First-principles data

monoclinic La₄TeSe₃At₄ in No. 8 by r2SCAN+D3(BJ) -> hole effective mass (harmonic mean over directions) 0.699 m0
monoclinic Lu₄S₄TeSe in No. 12 by optB88-vdW -> calculated band gap Eg 1.76 eV
Lu2RuAgC in P4/mmm by vdW-DF2 -> mean atomic volume 19.5 Å3/atom
cubic TiPtSi in No. 216 by DFT-r2SCAN -> isotropic shear modulus μ (Hill approximation) 77.33 GPa, Young's modulus (Voigt–Reuss–Hill average) 203.0 GPa, E − E(Pnma) 11.69 meV/atom, VRH Poisson's ratio 0.312, longitudinal acoustic velocity (polycrystalline average) 5.644 km/s
tetragonal Cd₂STe in No. 115, ε_[100] = +3.6%, uniaxial by PET-MAD-S 1.6 (machine-learned potential) -> ΔE vs. the undeformed cell 4.271 meV/atom, uniaxial normal stress (compression negative) 1.362 GPa
orthorhombic B₂NP in No. 26 by DFT-r2SCAN -> unit cell dimension a 2.885 Å, lattice constant b 5.031 Å, length of lattice vector c 4.784 Å, volumetric mass density 3.186 g/cc, mean nearest-neighbour distance 1.698 Å, min. B–1NN distance 1.605 Å
W2RuNi in Pmm2, +2% uniaxial strain along [001], other dimensions held by PET-OMat-S (machine-learned potential) -> minimum optical phonon frequency ω_min at the Γ point (imaginary modes negative) 33.84 cm-1
orthorhombic NbVW in No. 74 by PBEsol+DMFT -> maximum long-time d-shell magnetic moment in the paramagnetic phase 0.092 Bohr magnetons, instantaneous d-shell moment (maximum over sites) 1.849 Bohr magnetons, QP mass enhancement 1.150
tetragonal Hf₃LiAl₂ in No. 123 by DFT (LDA) -> calculated band gap Eg 0.00 eV
Al3InAs4 in P-43m, at 3 GPa by BLYP (remark: doubtful) -> static εr 12.7
trigonal TiSi₄TaC₆ in No. 156 by DFT-r2SCAN -> mean atomic volume 11.4 Å3/atom
tetragonal RbLaF₄ in No. 123 by PET-MAD-S 1.6 (machine-learned potential) -> formation energy from the elements -4.02 eV atom⁻¹
rhombohedral Mg₂Be₃STe₄ in No. 160 by DFT-r2SCAN -> formation energy from the elements -0.66 eV atom⁻¹
hexagonal CaCu₂Si in No. 194 by PET-MAD-S 1.6 (machine-learned potential) -> formation energy from the elements -0.35 eV atom⁻¹
orthorhombic AlB₂N₃ in No. 44, P = 2 GPa by DFT-PBEsol -> minimum optical phonon frequency ω_min at the Γ point (imaginary modes negative) 349.2 cm-1, directionally averaged lattice thermal conductivity κL at 300 K 162.7 W/m-K, orientation-averaged phonon thermal conductivity at 300 K for isotopically pure material 172.7 W/m-K
CuAgZnGeS4 in I-4, +2.25% shear strain between [110] and [001] by r2SCAN+D3(BJ) -> ΔE vs. the undeformed cell 1.112 meV/atom, shearing stress 0.809 GPa
trigonal KIrSe₂ in No. 164 by GAM (remark: doubtful) -> static εr 11.9
tetragonal CaInAlTe₄ in No. 125 by DFT-PBEsol -> mean atomic volume 32.0 Å3/atom
tetragonal K₂NaLiTe₂ in No. 115 by DFT-PBEsol -> electron effective mass m* 0.22 m0
Ta2PdSb3 in P-4m2, on the lattice of Zr2PdSb3 by DFT-HSE06 -> minimum optical phonon frequency ω_min at the Γ point (imaginary modes negative) 67.19 cm-1
tetragonal PdPtNi₂GeSi in No. 99, ε_[110] = -0.8%, uniaxial by SG4 -> density of states within about 0.2 eV of the Fermi energy 0.177 states/eV per atom, ΔE vs. the undeformed cell 0.666 meV/atom, uniaxial normal stress (compression negative) -2.036 GPa
Au3BiTe4 in C2/m by DFT-HSE06 -> density of states within about 0.2 eV of the Fermi energy 0.208 states/eV per atom
orthorhombic Sn₂SSe₃ in No. 31 by DFT-r2SCAN (remark: doubtful: it includes the strain energy of another functional's geometry) -> formation energy from the elements -0.45 eV atom⁻¹
monoclinic Cu₂Ga₂STe₃ in No. 5, shear strain of +5.4% between the [100] and [010] directions by MS1 -> ΔE vs. the undeformed cell 9.650 meV/atom, shearing stress 2.216 GPa
tetragonal MgAl₂Se₄ in No. 121 by r2SCAN+D3(BJ)-ATM -> static εr 7.4
orthorhombic tellurium(VI) oxide in No. 52 by DFT-r2SCAN -> orientationally averaged electronic relative permittivity εr,∞ 3.789, orientationally averaged refractive index in the long-wavelength limit 1.947
2H-tungsten(IV) selenide, shear strain of +3.6% between the [112̄0] and [0001] directions by PBEsol on HSE06 bands + spin-orbit coupling -> μp at 300 K (isotropic average) 438.7 cm²/(V s); vs expt.: WSe2 (P63/mmc): hole mobility 80 cm²/(V s) (1e+16 carriers per cm³, 295 K, Hall mobility, Hall coefficient and conductivity)
Nb5Ga in P2/m by r2SCAN+SOC -> density of states within about 0.4 eV of the Fermi energy 0.863 states/eV per atom
orthorhombic InGa₄As₂Sb₃ in No. 44, (001) in-plane biaxial strain of +1% by DFT-PBEsol -> minimum optical phonon frequency ω_min at the Γ point (imaginary modes negative) 40.90 cm-1
Sr3NiO4 in R-3c by SOGGA -> mean atomic volume 15.1 Å3/atom
orthorhombic In₃AlP₃Sb in No. 25 by DFT-r2SCAN -> calculated band gap Eg 0.89 eV
Ga5PAsSb3 in R3m by DFT-PBEsol (remark: without LO-TO splitting) -> ω_max(Γ) 338 cm-1